Computed values

hexagonal CuCo (space group #187), (11-20)-oriented surface, 6.1 Å film / PBEsol / WF: 4.6 eV
rhombohedral AlGa3As4 (space group #160), (11-20)-oriented surface, 6.0 Å film / LDA / electron affinity: 5.0 eV
PtZr3Se8, sheet / PBEsol / ionization potential: 5.3 eV
hexagonal IrRu (space group #187), (11-20)-oriented surface, 8.1 Å film / PBEsol / average DOS within approximately ±0.2 eV of the Fermi level: 1.522 states/eV per atom
tetragonal CaBa5N2Sb2 (space group #139) / PBE / highest Gamma-point phonon wavenumber of the calculated cell: 342.9 cm⁻¹
rhombohedral LaAsI6 (space group #146) / PBE+D3(BJ) / average electron effective mass: 1.51 m0
triclinic Bi2Sb2Se3Te3 (space group #2) / PBE+D3(BJ) / unit-cell edge length a: 4.215 angstrom / lattice constant b: 7.304 angstrom / c-axis lattice parameter: 9.988 angstrom
orthorhombic NiGe (space group #62), (1 0 0)-oriented surface, 5.4 Å film / PBE (remark: doubtful) / average DOS within approximately ±0.2 eV of the Fermi level: 0.666 states/eV per atom
hexagonal MoWS4 (space group #187) / LDA (VWN) / calculated energy band gap: 0.7 eV [experiment: MoWS4 (alloy, P63/mmc): band gap 1.4 eV (photoluminescence at ambient conditions)]
monoclinic ZrHfS2Te2 (space group #6) / PBE+D3(BJ) / unit-cell edge length a: 6.215 angstrom / lattice constant b: 3.741 angstrom / c-axis lattice parameter: 6.488 angstrom / crystal density: 6.483 g/cm^3 / mean nearest-neighbour (NN) spacing: 2.648 angstrom / β (conventional cell): 90.04 deg
Ir3Sc, (111) film, about 9 Å thick / PBE / average DOS within approximately ±0.2 eV of the Fermi level: 1.005 states/eV per atom
tetragonal NaK2Cs (space group #123) / PBE / average volume per atom: 74 Å3/atom